First-principles data

DFT (LDA) predicts that Rb4AuI3 [Cmmm] (under 4 GPa) has a calculated direct gap E_g,dir of 3.387 eV. GW (G0W0@PBEsol) gives CdSnF6 [P312] (on the lattice of MgSnF6) a calculated direct gap E_g,dir of 7.604 eV. hybrid DFT (HSE06) predicts that Mg2CdZnTe4 [Pmm2] (+3.38% shear, axes [010] and [100]) has a calculated direct gap E_g,dir of 2.335 eV. hybrid DFT (HSE06) predicts that HfSiO4 [I41/amd] has a calculated direct gap E_g,dir of 7.562 eV. DFT (LDA) predicts that As2S2Se [R-3m] has a calculated direct gap E_g,dir of 0.505 eV. DFT (r2SCAN) predicts that Au2S [Pn-3m] (under 1 GPa) has a calculated direct gap E_g,dir of 2.382 eV. N12-SX predicts that YScIn2N4 [C2/m] has a calculated direct gap E_g,dir of 3.111 eV. HISS predicts that CdSnGeO5 [C2/c] has a calculated direct gap E_g,dir of 4.782 eV. evGW0@r2SCAN predicts that Ga5C3N [P63mc] (constrained to the Al5C3N lattice) has a calculated direct gap E_g,dir of 1.786 eV. DFT (r2SCAN) predicts that Al3BN4 [P-43m] (biaxially strained by +1% in the (110) plane, cell otherwise fixed) has a calculated direct gap E_g,dir of 3.871 eV. rev-vdW-DF2 predicts that Sn2Ge3SeTe4 [R3m] (-0.8% biaxial strain in the (11-20) plane) has a calculated direct gap E_g,dir of 0.519 eV. mBJ gives K2Li4PSb [Pmm2] a calculated direct gap E_g,dir of 1.808 eV. hybrid DFT (HSE06) predicts that Fr3Cs3H2Cl4 [C2/m] has a calculated direct gap E_g,dir of 3.897 eV. hybrid DFT (HSE06) gives CuGa3As2Te2 [P-4m2] ((110) in-plane biaxial strain of +0.5%) a calculated direct gap E_g,dir of 0.902 eV. Experimentally, Si0.2Ge0.8 (hexagonal (lonsdaleite, 2H) random alloy, P63/mmc) has a band gap of 0.57 eV (nanostructure, 4 K, photoluminescence). hybrid DFT (HSE06) gives SiGe4 [R3m] a calculated direct gap E_g,dir of 1.068 eV. hybrid DFT (HSE06) predicts that 2H-AuAlO2 [P63/mmc] (constrained to the InAlO2 lattice) has a calculated direct gap E_g,dir of 2.928 eV. DFT (PBEsol) predicts that Ag2SeO4 [Fddd] has a calculated direct gap E_g,dir of 0.541 eV. hybrid DFT (HSE06) predicts that InGa3Al4N8 [R3m] has a calculated direct gap E_g,dir of 2.503 eV. hybrid DFT (HSE06) predicts that BaCN2 [R-3m] ((0001) in-plane biaxial strain of +1%) has a calculated direct gap E_g,dir of 5.038 eV, an energy relative to the unstrained structure of 0.785 meV atom⁻¹ and an avg. in-plane stress (+ = tension) of 0.727 GPa. In the lab, CdO (Fm-3m) shows a smallest direct gap of 2.28 eV (100 K, thermoreflectance). hybrid DFT (HSE06) gives wurtzite CdO a calculated direct gap E_g,dir of 1.102 eV. Experiment gives As2Te3 (C2/m) a band gap of 1.0 eV (monoclinic, 0 K). DFT (LDA) gives monoclinic As2Te3 (remark: doubtful: the gap is so narrow that the bands may be crossed or inverted) a calculated direct gap E_g,dir of 0.381 eV. DFT (PBEsol) gives K6Cu2IBr3 [C2] a calculated direct gap E_g,dir of 2.309 eV. HSE12 gives CsLi2Sb [Fm-3m] a calculated direct gap E_g,dir of 1.893 eV and a directional harmonic mean hole mass ⟨1/m_h*⟩⁻¹ of 0.237 m0. Experimentally, unstrained La4Ti3O12 (R-3) has a band gap of 3.95 eV (powder, diffuse reflectance onset). hybrid DFT (HSE06) gives La4Ti3O12 [R-3] ((11-20) in-plane biaxial strain of +2.4%) a calculated direct gap E_g,dir of 4.557 eV.